At the rev-vdW-DF2 level, β-potassium sulfate shows a bulk modulus of 34 GPa.
According to DFT-LDA, rock salt vanadium monoxide (Fm-3m) has a volume of 9 Å³ per atom. As measured, VO (Fm-3m) has a volume of 8.57 Å³/atom (diffraction).
At the r²SCANh level, ilmenite (iron(II) titanate) shows an elastic constant C33 of 258 GPa, an elastic constant C44 of 59.2 GPa and an elastic constant C66 of 76.9 GPa.
At the r²SCAN level, Pd (Fm-3m) shows a volume of 15 Å³ per atom. Experiment gives Pd (Fm-3m) a volume of 14.71 Å³/atom (diffraction).